At the PBE level, NiAgIn3 [P3m1, no. 156] shows an average volume per atom of 21 A^3/atom. At the r2SCAN level, Ag4BrCl3 [Pm-3m, no. 221] shows an average volume per atom of 22 A^3/atom. According to LDA, Rb2PdTe2 [Immm, no. 71] has an average volume per atom of 32 A^3/atom. According to MACE-MPA-0 (machine-learned potential), Ge6Si [C2/m, no. 12] has an average volume per atom of 23 A^3/atom. As measured, NaFeF3 (Cmcm) has a volume of 11.95 Å³/atom (300 K, diffraction). At the PET-OMat-S (machine-learned potential) level, NaFeF3 [Cmcm, no. 63] shows an average volume per atom of 12 A^3/atom. According to PET-OMAD-S (machine-learned potential), Li2AgP [P63/mmc] has an average volume per atom of 15 A^3/atom. According to PET-MAD-S 1.6 (machine-learned potential), Zr3CN2 [P-3m1, no. 164] has an average volume per atom of 12 A^3/atom. According to MACE-MPA-0 (machine-learned potential), MoGeSi [Cmmm] has an average volume per atom of 15 A^3/atom.